DFT results

Y2HfP3 (I4/mmm, tetragonal) by hybrid DFT (HSE06) => volume 20.8 Å³/atom
BeGeN2 (I-42d) by hybrid DFT (HSE06) => volume 9.1 Å³/atom
CuNCO (Cmcm, orthorhombic) by r²SCAN+D3(BJ) => volume 12.3 Å³/atom
ZnGa2Te2Se2 (C2, monoclinic) by MACE-MPA-0 (machine-learned potential) => volume 28.6 Å³/atom
Nb2O5 (C2/m, monoclinic), +1.6% uniaxial strain along [100] by r²SCAN+rVV10 (remark: doubtful: it relaxed to a cell whose proportions differ from the given one's by over 8%) => volume 16.8 Å³/atom [measured: unstrained Nb2O5 (C2/m): volume = 14.64 Å³/atom (diffraction)]
CoSi2 (I4/mcm), at 3 GPa by DFT (r2SCAN) => volume 11.6 Å³/atom [measured: CoSi2 (Fm-3m) at ambient pressure: volume = 12.87 Å³/atom (diffraction)]
TaMoAu2 (Pmmm) by DFT (r2SCAN) => volume 16.7 Å³/atom
TaNb7AlGaGe2 (P1, triclinic) by DFT (r2SCAN) => volume 17.0 Å³/atom
CoNiZn2 (P4/mmm, tetragonal) by DFT-LDA => volume 11.0 Å³/atom
NaYSSe (R3m) by DFT-LDA => volume 22.6 Å³/atom
Zr2SnPtSe8 (P3m1, trigonal), +1% biaxial strain in the (0001) plane by HSE06+D3(BJ) => volume 23.2 Å³/atom
Si3H12GaN (R3m, rhombohedral) by PET-MAD-S 1.6+D3(BJ) (machine-learned potential) => volume 12.0 Å³/atom
MoPt5 (P-62m, hexagonal) by r²SCAN+SOC => volume 15.2 Å³/atom
Ta2Nb2Au (C2/m, monoclinic) by r²SCAN+SOC => volume 17.8 Å³/atom
VWRh6 (P4/mmm, tetragonal) by DFT (PBEsol) => volume 13.6 Å³/atom
Cu2Zn3 (R-3m, rhombohedral) by DFT (r2SCAN) => volume 12.7 Å³/atom
TiMoN (Pmn21) by HISS => volume 11.6 Å³/atom
KHf2N3 (P-3m1, trigonal) by mBEEF => volume 13.7 Å³/atom
CoCuTi2 (Imm2, orthorhombic) by EAM (force field) => volume 14.5 Å³/atom
CsMg4PAs2 (P4/mmm, tetragonal) by DFT-LDA => volume 24.7 Å³/atom
CaMgSe2 (P4/mmm, tetragonal) by DFT-LDA => volume 22.4 Å³/atom
TiGaSi (Cmcm, orthorhombic), -1.2% biaxial strain in the (001) plane by r²SCAN+SOC => volume 14.7 Å³/atom
In2SnS (I-42d, tetragonal), -1.5% biaxial strain in the (001) plane by hybrid DFT (HSE06) => volume 30.6 Å³/atom
Li2CdIn (F-43m, cubic) by hybrid DFT (HSE06) => volume 19.2 Å³/atom
BSi2P (I-42d, tetragonal) by DFT (PBEsol) => volume 15.1 Å³/atom
Fe2RuIn3 (P4/mmm) by hybrid DFT (HSE06) (remark: doubtful) => volume 17.2 Å³/atom
hexagonal perovskite Ba5Ta4O15 by PET-OMAD-S+D3(BJ) (machine-learned potential) => volume 13.8 Å³/atom [measured: volume = 14.29 Å³/atom (298 K, diffraction)]
Zn2Mn2S3Te (Pm, monoclinic) by hybrid DFT (HSE06) => volume 22.5 Å³/atom
InBSb2 (P-4m2, tetragonal), +1% uniaxial strain along [100] by DFT (PBEsol) => volume 25.4 Å³/atom
tetragonal WO3 (P4/nmm, tetragonal), -1.2% biaxial strain in the (100) plane by DFT (PBEsol) => volume 13.7 Å³/atom [measured: unstrained WO3 (P4/nmm): volume = 13.83 Å³/atom (diffraction)]
SnHg2TeSSe (P2_1, monoclinic) by MACE-MPA-0 (machine-learned potential) => volume 35.1 Å³/atom
ZrTi (P-3m1), 2 + 2 superlattice by PET-OMat-S (machine-learned potential) => volume 20.4 Å³/atom